Calculated properties

* B1 strontium oxide: PET-OMAD-S (machine-learned potential) volume 16.8 Å³/atom; vs measured: volume 17.01 Å³/atom (diffraction)
* tetragonal SrPdZnGa$_{2}$ (I$\bar{4}$m2, #119): r2SCAN volume 20.2 Å³/atom